Compound & Space group & System & lab value & Method & Remark & Result \\
\hline
ordered AgBr$_{0.75}$Cl$_{0.25}$ & Pm$\bar{3}$m & neutral bromine interstitial, 32-atom cell & - & r²SCAN & - & calculated largest spacing between adjacent energy levels near the Fermi level 1.384 eV; calculated E$_{gap}$ (HOMO-LUMO) 0.000 eV \\
NBT (NaBiTi$_{2}$O$_{6}$) & R3 & - & Na0.5Bi0.5TiO3 (alloy, R3c): optical gap = 3.03 eV (ceramic, UV-visible) & HSE06+D3(BJ) & - & calculated largest spacing between adjacent energy levels near the Fermi level 4.085 eV; calculated E$_{gap}$ (HOMO-LUMO) 4.085 eV \\
CaBe$_{2}$As$_{2}$ & P$\bar{3}$m1 & neutral calcium interstitial, 45-atom cell & - & r²SCAN & - & calculated largest spacing between adjacent energy levels near the Fermi level 0.795 eV; calculated E$_{gap}$ (HOMO-LUMO) 0.000 eV \\
Li3OCl & Pm-3m & N substituting for O, 1 in 8 & - & HSE & - & calculated largest spacing between adjacent energy levels near the Fermi level 3.212 eV; calculated E$_{gap}$ (HOMO-LUMO) 1.998 eV; total spin moment m$_{s}$ of the cell 1 μ_B; largest on-site spin moment 0.552 μ_B \\
Ge2Sb2Se5 & - & sheet & - & r²SCAN & - & calculated largest spacing between adjacent energy levels near the Fermi level 0.745 eV; calculated E$_{gap}$ (HOMO-LUMO) 0.745 eV \\
rutile-type zirconium oxide & - & - & ZrO2 (phase not stated): band gap = 5.8 eV (gate oxide) & LAK & - & calculated largest spacing between adjacent energy levels near the Fermi level 4.108 eV; calculated E$_{gap}$ (HOMO-LUMO) 4.108 eV \\
8H-zinc(II) sulfide & P6$_{3}$mc & - & band gap = 3.83 eV (8H) & HSE & - & calculated largest spacing between adjacent energy levels near the Fermi level 3.489 eV; calculated E$_{gap}$ (HOMO-LUMO) 3.489 eV \\
diamond cubic elemental silicon & Fd$\bar{3}$m & neutral interstitial oxygen atom, 32-atom cell & undoped Si (crystalline, Fd-3m): band gap = 1.1 eV & PBE0@PBE & - & calculated largest spacing between adjacent energy levels near the Fermi level 1.694 eV; calculated E$_{gap}$ (HOMO-LUMO) 1.694 eV \\
ordered MgGe$_{0.5}$Si$_{0.5}$N$_{2}$ & Pc & neutral silicon on the germanium site, 32-atom cell & - & rev-vdW-DF2 & - & calculated largest spacing between adjacent energy levels near the Fermi level 3.453 eV; calculated E$_{gap}$ (HOMO-LUMO) 3.453 eV \\
Ga3AlAs4 & P3m1 & neutral Ga-on-Al antisite, 32-atom cell & Ga0.75Al0.25As (alloy, F-43m): band gap = 1.81 eV (film, 300 K, direct, reflectivity) & r2SCAN0 & - & calculated largest spacing between adjacent energy levels near the Fermi level 2.363 eV; calculated E$_{gap}$ (HOMO-LUMO) 2.363 eV \\
ordered Hf$_{0.5}$Zr$_{0.25}$Ti$_{0.25}$O$_{2}$ & I$\bar{4}$2m & - & - & PBEsol+U & - & calculated largest spacing between adjacent energy levels near the Fermi level 3.636 eV; calculated E$_{gap}$ (HOMO-LUMO) 3.636 eV \\
ordered In$_{0.5}$Ga$_{0.5}$N & P3m1 & - & In0.5Ga0.5N (alloy, wurtzite, P63mc): band gap = 1.75 eV (film, 295 K, optical absorption) & GGA-PBEsol & - & calculated largest spacing between adjacent energy levels near the Fermi level 0.333 eV; calculated E$_{gap}$ (HOMO-LUMO) 0.333 eV \\
ordered Sn$_{0.5}$Ge$_{0.5}$Se & Pmn2$_{1}$ & tellurium substitutional on selenium (next to 3 Sn), 1 in 16 & - & PBE0@PBE & - & calculated largest spacing between adjacent energy levels near the Fermi level 1.429 eV; calculated E$_{gap}$ (HOMO-LUMO) 1.429 eV \\
GaAlO3 & R-3 & neutral Ga-on-Al antisite, 40-atom cell & GaAlO3 (alloy, R-3c): band gap = 6.45 eV (film, XPS energy-loss onset) & HSE06@PBE & - & calculated largest spacing between adjacent energy levels near the Fermi level 5.768 eV; calculated E$_{gap}$ (HOMO-LUMO) 5.768 eV \\
PbMg$_{3}$Se$_{2}$Te$_{2}$ & R3m & - & - & GGA-PBE & - & calculated largest spacing between adjacent energy levels near the Fermi level 0.633 eV; calculated E$_{gap}$ (HOMO-LUMO) 0.633 eV \\
Al4 As6 Ga1 In1 & P2 & - & - & PBE0 & - & calculated largest spacing between adjacent energy levels near the Fermi level 2.756 eV; calculated E$_{gap}$ (HOMO-LUMO) 2.756 eV \\
arsenopyrite iron arsenide sulfide & - & - & band gap = 0.78 eV & GGA-PBEsol & - & calculated largest spacing between adjacent energy levels near the Fermi level 0.792 eV; calculated E$_{gap}$ (HOMO-LUMO) 0.792 eV \\
magnesium metasilicate (MgSiO$_{3}$) & C2/m & neutral interstitial fluorine atom, 30-atom cell & undoped MgSiO3 (enstatite, Pbca): band gap = 8.8 eV (300 K, normal-incidence specular reflectance) & HSE & doubtful: the run may have ended in a false, metastable or unconverged electronic or spin state & calculated largest spacing between adjacent energy levels near the Fermi level 3.713 eV; calculated E$_{gap}$ (HOMO-LUMO) 0.000 eV; total spin moment m$_{s}$ of the cell 0.000 μ_B; largest on-site spin moment 0.000 μ_B \\
Ga$_{3}$Al$_{3}$P$_{2}$As$_{4}$ & P3m1 & silicon substitutional on gallium (site 1 of 3), 11.1% Si & - & GGA-PBEsol & - & calculated largest spacing between adjacent energy levels near the Fermi level 0.669 eV; calculated E$_{gap}$ (HOMO-LUMO) 0.000 eV \\
KLaTi$_{2}$O$_{6}$ & P4/mmm & - & - & GGA-PBE & - & calculated largest spacing between adjacent energy levels near the Fermi level 1.916 eV; calculated E$_{gap}$ (HOMO-LUMO) 1.916 eV \\
InGa$_{3}$Al$_{2}$N$_{6}$ & Pm & lead substitutional on aluminum (site 2 of 2), 1 in 4 & - & LAK & - & calculated largest spacing between adjacent energy levels near the Fermi level 1.278 eV; calculated E$_{gap}$ (HOMO-LUMO) 0.000 eV \\
ordered Hf$_{0.5}$Zr$_{0.5}$GeO$_{4}$ & I$\bar{4}$ & gallium substitutional on germanium (site 2 of 2), 12.5% Ga & - & GGA-PBEsol & - & calculated largest spacing between adjacent energy levels near the Fermi level 3.930 eV; calculated E$_{gap}$ (HOMO-LUMO) 0.000 eV \\
α-trizinc diphosphide & P4$_{2}$/nmc & - & band gap = 1.5 eV & PBE+D3(BJ) & - & calculated largest spacing between adjacent energy levels near the Fermi level 0.311 eV; calculated E$_{gap}$ (HOMO-LUMO) 0.311 eV \\
ordered In$_{0.5}$Al$_{1.5}$O$_{3}$ & R3 & - & - & LAK & - & calculated largest spacing between adjacent energy levels near the Fermi level 4.797 eV; calculated E$_{gap}$ (HOMO-LUMO) 4.797 eV \\
3R-gallium monoselenide & - & neutral gallium-site vacancy (site 1 of 2), under -1% of biaxial strain in the (0001) plane, 28-atom cell & undoped GaSe (R3m): band gap = 2.0 eV & DFT-LDA & - & calculated largest spacing between adjacent energy levels near the Fermi level 0.611 eV; calculated E$_{gap}$ (HOMO-LUMO) 0.000 eV \\
Mg3FeF8 & Cmmm & neutral F vacancy (site 1 of 3), 24-atom cell & - & PW91 & - & calculated largest spacing between adjacent energy levels near the Fermi level 0.957 eV; calculated E$_{gap}$ (HOMO-LUMO) 0.114 eV \\
HfSSe & P3m1 & tellurium substitutional on selenium (site 1 of 3), 1 in 12 & - & PBE0 & - & calculated largest spacing between adjacent energy levels near the Fermi level 1.188 eV; calculated E$_{gap}$ (HOMO-LUMO) 1.188 eV \\
aluminum trifluoride (AlF$_{3}$) & Pm$\bar{3}$m & neutral aluminum-site vacancy, 32-atom cell & undoped AlF3 (R-3c): band gap = 11.0 eV (approximate value) & HSE06@PBE & - & calculated largest spacing between adjacent energy levels near the Fermi level 8.643 eV; calculated E$_{gap}$ (HOMO-LUMO) 0.652 eV; total spin moment m$_{s}$ of the cell 3 μ_B; largest on-site spin moment 0.332 μ_B \\
ordered MoSe$_{1.75}$Te$_{0.25}$ & Pm & neutral selenium-site vacancy (site 5 of 7), 24-atom cell & - & HSE06@PBE & - & calculated largest spacing between adjacent energy levels near the Fermi level 0.691 eV; calculated E$_{gap}$ (HOMO-LUMO) 0.691 eV \\
ordered In$_{0.5}$Ga$_{0.25}$Al$_{0.25}$N & Cm & silicon substitutional on gallium, 25% Si & - & GGA-PBEsol & - & calculated largest spacing between adjacent energy levels near the Fermi level 0.779 eV; calculated E$_{gap}$ (HOMO-LUMO) 0.000 eV \\
kesterite Cu$_{2}$ZnGeTe$_{4}$ & - & neutral interstitial argon atom, under +0.8% of biaxial strain in the (001) plane, 40-atom cell & - & HSE & - & calculated largest spacing between adjacent energy levels near the Fermi level 0.759 eV; calculated E$_{gap}$ (HOMO-LUMO) 0.759 eV \\
ZrSSe & P3m1 & - & ZrSSe (P-3m1): band gap = 1.46 eV (single crystal, n-type, approximate) & HSE & - & calculated largest spacing between adjacent energy levels near the Fermi level 0.911 eV; calculated E$_{gap}$ (HOMO-LUMO) 0.911 eV \\